First-principles data

| formula | symmetry | system | method | remark | result | expt. |
|---|---|---|---|---|---|---|
| MoS2 (molybdenum sulfide) | - | two-dimensional structure, uniaxial strain of +1.6% in the sheet plane, transverse to the shortest primitive vector, no Poisson relaxation | REBO (force field) | - | softest optical mode frequency at q = 0 (negative if unstable) 281.7 cm-1 | - |
| TiZr3O6Se2 | Pm, monoclinic | - | DFT (LDA) | - | formation enthalpy -2.96 eV per atom | - |
| CuInO2 (copper indium oxide) | P3m1, trigonal | - | PW91 | - | density of states N(E) averaged over approximately EF ± 0.2 eV 0.442 states/eV per atom; Fermi-surface average of vF 1.887 10⁵ m/s | - |
| Ga3AlAs4 (gallium aluminum arsenide) | Pmm2, orthorhombic | +1% axial strain in the [100] direction | HSE06@PBE | - | calculated bandgap 1.48 eV | Ga0.75Al0.25As (alloy, F-43m): band gap = 1.81 eV (film, 300 K, direct, reflectivity) |
| Sn3CdO4 (tin cadmium oxide) | P4mm, tetragonal | keeping the Sn3MgO4 lattice | PBE0@PBE | - | calculated bandgap 1.52 eV | - |
| LaTaO4 (lanthanum tantalum oxide) | C2/c, monoclinic | - | HSE06+D3(BJ) | - | calculated bandgap 5.69 eV | - |
| In2GaBN4 | Pm, monoclinic | - | PET-OMat-S (machine-learned potential) | - | formation enthalpy -0.02 eV per atom | - |
| 4H-SiC | - | (0001) plane strained biaxially by +2.4%, remaining dimensions unchanged | GW (G0W0 from PBE) | - | calculated minimum direct band gap 4.190 eV | unstrained SiC (cubic, F-43m): smallest direct gap = 6.0 eV (300 K) |
| BaF2 | Fm-3m | on the lattice of SrF2 | DFT-PBE | - | total (electronic + ionic) dielectric constant 5.8 | unstrained BaF2 (fluorite, Fm-3m): static permittivity = 7.4 |
| ZrLi2TeO6 | R3, rhombohedral | (0001) in-plane biaxial strain of -0.8% | LDA+SOC | doubtful | harmonic average of the effective mass of holes over crystal directions 2.458 m_e | - |
| β-GeBr4 | - | - | CHGNet 0.3.0+D3(BJ) (machine-learned potential) | - | average volume per atom 33.3 Å^3/atom | volume = 34.68 Å³/atom (93 K, diffraction) |
| intermetallic Y4Pd4InBi | P4/m, tetragonal | - | DFT-PBE | - | ρ_calc 8.059 g/cm³; average nearest-neighbour interatomic distance 2.880 Å; unit-cell parameter a 7.751 Å; cell parameter along the c axis 3.790 Å; mean distance d_avg of the 4 nearest atoms from the In site 2.983 Å | - |
| Ag2SiTeO6 | R3, rhombohedral | (0001) in-plane biaxial strain of +2.4% | DFT (LDA) | - | ⟨σ∥⟩ (tension positive) 6.571 GPa | - |
| BaSrW2O8 | I-4 | +2.25% biaxial strain in the (001) plane, other dimensions held | LAK | - | calculated bandgap 4.95 eV | - |
| GeSiN2O | Cc | +2% uniaxial strain along [010], other dimensions held | DFT-PBEsol | doubtful | harmonic average of the effective mass of holes over crystal directions 4.074 m_e | - |
| Sn4S2TeSe | Pm, monoclinic | (001) in-plane biaxial strain of +1.2% | DFT (LDA) | - | calculated minimum direct band gap 0.700 eV | - |